DFT results

Compound & Symmetry & System & Method & Atomic volume [Å³/atom] & lab value \\
\hline
ordered Cd$_{0.5}$Zn$_{0.5}$S & P3m1, no. 156 & -1% isotropic strain within the (11$\bar{2}$0) plane & DFT (PBEsol) & 22 & - \\
Sb$_2$Te$_2$S & R3m, no. 160 & - & r2SCAN+rVV10 & 30 & - \\
Fe-Pt-Pd-Ni compound Fe$_2$PtPd$_2$Ni$_3$ & Pmm2, no. 25 & - & DFT (PBEsol) & 12 & - \\
Hf$_2$N$_2$S & P$\bar{3}$m1, no. 164 & - & r2SCAN meta-GGA & 14 & - \\
YBaCuFeO$_5$ & P4mm, no. 99 & - & DFT (PBEsol) & 12 & - \\
CaF2 & Fm-3m & - & DFT (PBEsol) & 13 & volume 13.59 Å³/atom (diffraction) \\
B2 HfPt & Pm$\bar{3}$m, no. 221 & - & PW91 & 19 & volume 16.85 Å³/atom (diffraction) \\
anatase (TiO$_2$) & - & - & DFT-LDA & 11 & volume 11.36 Å³/atom (diffraction) \\
Sc$_4$C$_2$Ge & R3m, no. 160 & - & DFT-LDA & 18 & - \\
Cd-Mg-Bi compound CdMg$_2$Bi$_2$ & P$\bar{3}$m1, no. 164 & - & r2SCAN meta-GGA & 29 & - \\
Si2CN4 & Aea2 & +1.2% biaxial strain in the (001) plane & GFN1-xTB (tight binding) & 15 & - \\
MgZnO2 & Cmmm & - & DFT (PBE) & 13 & - \\